rhombohedral MgGa4As4Se (space group R3m, #160) | PBEsol+D3(BJ) | volume per atom: 23.1 A^3/atom
delafossite copper aluminum oxide (space group R-3m, #166) | r2SCAN-L | volume per atom: 10.0 A^3/atom [experiment: volume 10.04 Å³/atom (diffraction)]
Hf3Zr3Rh4Cu2 (space group I4/mmm) | r²SCAN | volume per atom: 17.3 A^3/atom
orthorhombic Na2AgAs (sodium silver arsenide) (space group Cmcm, #63) | PET-OMAD-S+D3(BJ) (machine-learned potential) | volume per atom: 20.8 A^3/atom [experiment: Na2AgAs (C2221): volume 22.60 Å³/atom (diffraction)]